DFT results

Task: estimate the r²SCAN result for Hf7Te (space group Fm-3m) (remark: doubtful).
Answer: volume 22 Å³ per atom

Q: What does PBEsol give for C11b Cr2Al (space group I4/mmm) (+1% uniaxial strain along [100])?
A: The volume is 12 Å³ per atom.

Task: estimate the PET-OMAD-S (machine-learned potential) result for Cu9In4 (space group P-43m) (under 5 GPa pressure).
Answer: volume 14 Å³ per atom

Q: What does HISS+SOC give for CoAgBi6 (space group R-3)?
A: The volume is 28 Å³ per atom.

Task: estimate the r²SCAN result for FeSi-type GeRu.
Answer: volume 14 Å³ per atom

Task: estimate the HSEsol+SOC result for HfInPd2 (space group P4/mmm) (+1.6% (001) biaxial strain).
Answer: volume 18 Å³ per atom

Task: estimate the r2SCAN+D3(BJ) result for S4Se4TiZr3 (space group P3m1) (ε_[1-100] = -0.5%, uniaxial).
Answer: volume 23 Å³ per atom

Q: What does HSE06 give for MgAl2O4 (space group Cmce)?
A: The volume is 10 Å³ per atom.
When MgAl2O4 (Fd-3m) is measured, the volume is 9.45 Å³/atom (diffraction).

Q: What does LDA give for GaNiPtRh (space group F-43m)?
A: The volume is 13 Å³ per atom.

Task: estimate the HSE06 result for BaZnBiSb (space group I4/mmm).
Answer: volume 31 Å³ per atom

Q: What does PBEsol give for YV2O6 (space group C2/m)?
A: The volume is 14 Å³ per atom.

Task: estimate the PBEsol result for Fe4GeHfZn2 (space group P4/mmm) (remark: doubtful: it relaxed to a cell whose proportions differ from the given one's by over 8%).
Answer: volume 12 Å³ per atom

Q: What does SevenNet-l3i5+D3(BJ) (machine-learned potential) give for CCl3F3Ge (space group C2/m)?
A: The volume is 22 Å³ per atom.

Q: What does PBEsol give for Ge2LaMo2O16Y3 (space group C2) (-1.5% (010) biaxial strain)?
A: The volume is 12 Å³ per atom.

Task: estimate the optB88-vdW result for CoLa2N3 (space group Immm).
Answer: volume 15 Å³ per atom

Task: estimate the r²SCAN result for GaLi3Te4 (space group I-42m) (remark: doubtful: two programs disagree under PBEsol).
Answer: volume 29 Å³ per atom

Q: What does PBEsol give for Co3MnNi2Pt2 (space group P-4m2) (under 8 GPa pressure)?
A: The volume is 12 Å³ per atom.

Task: estimate the r²SCAN result for AlCu2Se4Tl (space group C2).
Answer: volume 24 Å³ per atom

Task: estimate the PBEsol result for Al2Cu3Zn (space group Cmmm).
Answer: volume 13 Å³ per atom

Q: What does SevenNet-0 (machine-learned potential) give for Y2Pt4ZnIn3 (space group P-4m2)?
A: The volume is 21 Å³ per atom.

Q: What does PBEsol give for cesium manganese bromide (CsMnBr3) (space group Pm-3m)?
A: The volume is 30 Å³ per atom.
When CsMnBr3 (P63/mmc) is measured, the volume is 32.76 Å³/atom (diffraction).

Q: What does PBEsol give for Co4Pd3 (space group I4/mmm)?
A: The volume is 12 Å³ per atom.

Task: estimate the PBE0 result for WZ indium arsenide (ε_[0001] = +1%, uniaxial).
Answer: volume 28 Å³ per atom
Measurements on unstrained InAs (F-43m) find a volume of 27.79 Å³/atom (diffraction).

Q: What does r²SCAN give for B20 manganese monogermanide (-1% (111) biaxial strain) (remark: doubtful)?
A: The volume is 14 Å³ per atom.

Q: What does r²SCAN give for Al2B3Ga2N7 (space group Imm2)?
A: The volume is 9 Å³ per atom.

Q: What does r²SCAN give for GdNiO2 (space group P4/mmm) (under 4 GPa pressure)?
A: The volume is 12 Å³ per atom.

Task: estimate the r²SCAN result for bismuth (Bi) (space group I4/mmm).
Answer: volume 31 Å³ per atom
As measured, Bi (R-3m) has a volume of 35.07 Å³/atom (78 K, diffraction).

Task: estimate the r²SCAN result for BiOSbTe2 (space group Cmc2_1).
Answer: volume 28 Å³ per atom

Task: estimate the EAM (force field) result for AlCuNi (space group Imma).
Answer: volume 14 Å³ per atom

Q: What does LDA give for Be3HgS4 (space group P-43m)?
A: The volume is 16 Å³ per atom.

Q: What does r²SCAN give for silver thioarsenate (Ag3AsS4) (space group Pmn2_1)?
A: The volume is 23 Å³ per atom.
In the lab, it shows a volume of 22.33 Å³/atom (diffraction).

Task: estimate the HSE06 result for BrI2Pt (space group C2/c) (+1% (001) biaxial strain).
Answer: volume 37 Å³ per atom